Simulation summary

* Na2GeHTe3O12F (Cm): r2SCAN meta-GGA ρ_calc 4.76 g/cc, cohesive energy 3.91 eV atom⁻¹
* Ba5Mo4O15 (P-3m1): r2SCAN meta-GGA E_form -2.7 eV atom⁻¹
* beta-Hg2MoO4 (P21/c): HSE06 hybrid DFT theoretical smallest direct gap 2.73 eV, theoretical band gap in the presence of spin-orbit coupling 2.72 eV
* Ni4OsPt10Zn (P4/mmm): r2SCAN meta-GGA maximum local moment m_max 1.16 μB, saturation magnetisation μ_0M_s 0.26 T, magnitude of the spin polarisation of the Fermi-level density of states 42 %
* AlTl₂F₅ (P4/mmm): r2SCAN meta-GGA V/N 18 Å³ per atom [experiment: AlTl2F5 (Cmcm): volume = 19.32 Å³/atom (diffraction)]
* Nb₂Sb₃S₄ (P2₁/m): r²SCAN+D4 bulk elastic modulus 51 GPa
* MgCsSb (P4/nmm): r²SCANh V/N 37 Å³ per atom
* MgCaTe₂ (I-42d): r²SCAN+rVV10 ρ_calc 3.48 g/cc, E_hull (compound itself excluded from the hull) 180 meV per atom, cohesive energy 3.56 eV atom⁻¹
* CuBa₂Si₃ (P6/mmm), (20-21) slab: r2SCAN meta-GGA adsorption energy of intact NH₃ (r²SCAN) -0.63 eV
* InMg₂N (P6₃/mmc), neutral vacancy on the In sublattice (VIn), In-rich: r2SCAN meta-GGA defect formation enthalpy ΔHf 0.4 eV
* Pd₂Th₃Ge₄ (C2/m): r2SCAN meta-GGA shear modulus μ 56 GPa, elastic modulus 145 GPa
* VHfSi₂ (Pbam): r2SCAN meta-GGA maximum local moment m_max 0.65 μB, saturation magnetisation μ_0M_s 0.06 T, magnitude of the spin polarisation of the Fermi-level density of states 19 %
* FeNi15Zn4 (P-1): r2SCAN meta-GGA V/N 11 Å³ per atom
* Ta31Sb5Se4 (P4): r2SCAN meta-GGA mean surface energy of the equilibrium morphology 0.72 J m-2, fraction of the Wulff shape covered by the predominant {hkl} family 76 %, flatness of the crystal's equilibrium form 5.51, elongation of the Wulff shape 1, nanoparticle formation energy (size 5 nm) 0.012 eV atom⁻¹
* Zn₂Ag₂CsAsTe₂ (P-4m2): r²SCAN+rVV10 ρ_calc 6.32 g/cc, E_hull (compound itself excluded from the hull) 123 meV per atom, cohesive energy 2.72 eV atom⁻¹
* Mg₄CuO₅ (Pnnm), compare: mixture: DFT-LDA theoretical LDA band gap 0.28 eV
* HfCu6Al6 (Immm), (010) surface: r2SCAN meta-GGA (remark: on the Al side of (010), nearest to Al and Cu) energy barrier for NH₃ dissociation from the molecularly adsorbed state (r²SCAN) 1.05 eV, NH₃ dissociation TS energy (r2SCAN) -0.08 eV, dissociative chemisorption energy of NH₃ with fragments on neighbouring sites at the r²SCAN level -1.30 eV
* MnCu₁₁La₁₂O₃₆ (P-1): HSE06 hybrid DFT ρ_calc 7.23 g/cc, E_hull (compound itself excluded from the hull) 72 meV per atom
* ordered LiIn₀.₂₅Ga₀.₇₅O₂ (P4₃32): r²SCAN+rVV10 net magnetic moment μ 0.0 μB per atom
* Al₁₂Ir₁₃Si₁₆ (Pm-3m), neutral vacancy on the Ir sublattice (VIr), Ir-rich: DFT (PBEsol) defect formation enthalpy ΔHf 0.5 eV
* VPaO₅ (Pnma): HSE06 hybrid DFT theoretical smallest direct gap 4.45 eV, theoretical band gap in the presence of spin-orbit coupling 4.22 eV
* Co₄NiTe₁₀ (Pnnm): r2SCAN meta-GGA ρ_calc 7.66 g/cc, E_hull (compound itself excluded from the hull) 25 meV per atom, cohesive energy 3.24 eV atom⁻¹, DOS at the Fermi level 0.36 per eV per atom
* LiCs₂PO₄ (F-43m): HSE06 hybrid DFT theoretical smallest direct gap 6.82 eV
* marcasite-type NiSb₂, (201) slab, nonmagnetic calculation: r2SCAN meta-GGA E_surf 0.8 J m-2
* ordered ZnIn₀.₅Al₁.₅Se₄ (C2), start: r²SCAN: GW (G₀W₀@r²SCAN) theoretical energy band gap 3.2 eV
* H₂Si₂O₃ (R-3): HSE06 hybrid DFT theoretical energy band gap 8.1 eV
* Ni9As8 (Fm-3m): r²SCAN+rVV10 E_form -0.2 eV atom⁻¹
* Mo₂LaSi₂C (P4/mmm): r2SCAN meta-GGA E_form -0.5 eV atom⁻¹
* SnCd₁₄Te₁₆ (I-42m): r²SCAN+rVV10 shear modulus μ 10 GPa, elastic modulus 27 GPa
* Fe2Pd2Pt (P4/m): r2SCAN meta-GGA maximum local moment m_max 3.36 μB, saturation magnetisation μ_0M_s 1.26 T, magnitude of the spin polarisation of the Fermi-level density of states 60 %, energy of the lowest non-ferromagnetic order relative to the ferromagnetic state 63 meV per magnetic atom
* NbSbO₅ (Cc), (111) slab: r²SCAN+rVV10 (remark: may be polar) E_surf 1.5 J m-2
* In₃₁IrSb₃₂ (Cm): r2SCAN meta-GGA V/N 35 Å³ per atom